LaAlSn [P3m1]
functional: r2SCAN
V/N: 27.2 Å3/atom

LiSCN [Amm2, no. 38]
functional: r2SCAN+rVV10
V/N: 22.3 Å3/atom

Tl3FeF6 [Fm-3m]
functional: r2SCAN+U
V/N: 18.6 Å3/atom

La2BiO4Br [P4mm, no. 99]
functional: r2SCAN
V/N: 19.4 Å3/atom

Li2AgGe2 [I41/amd, no. 141]
functional: r2SCAN
V/N: 17.0 Å3/atom

YbNiPH [P4/nmm, no. 129]
functional: r2SCAN
V/N: 13.0 Å3/atom

Heusler Ni2ZrGa [Fm-3m]
functional: r2SCAN
V/N: 13.9 Å3/atom
measured: volume 14.21 Å³/atom (diffraction)

YbPt4Ge12 [Im-3]
functional: r2SCAN
V/N: 19.0 Å3/atom

SrCa2C3S [P21]
functional: r2SCAN
V/N: 18.2 Å3/atom

V3Re3OsSi [R-3m, no. 166]
functional: r2SCAN
V/N: 13.5 Å3/atom

NbO2F [Cc]
functional: r2SCAN
V/N: 14.8 Å3/atom

Li3Au [Fm-3m]
functional: r2SCAN
V/N: 15.3 Å3/atom
measured: volume 15.64 Å³/atom (diffraction)

Th2PON [Amm2, no. 38]
functional: r2SCAN
V/N: 20.2 Å3/atom

CsAgH2 [I4/mcm]
functional: r2SCAN+rVV10
V/N: 22.0 Å3/atom

NaLi5As2 [P4/mmm, no. 123]
functional: r2SCAN
V/N: 15.3 Å3/atom

Ac2NiPd [C2/m]
functional: r2SCAN
V/N: 26.8 Å3/atom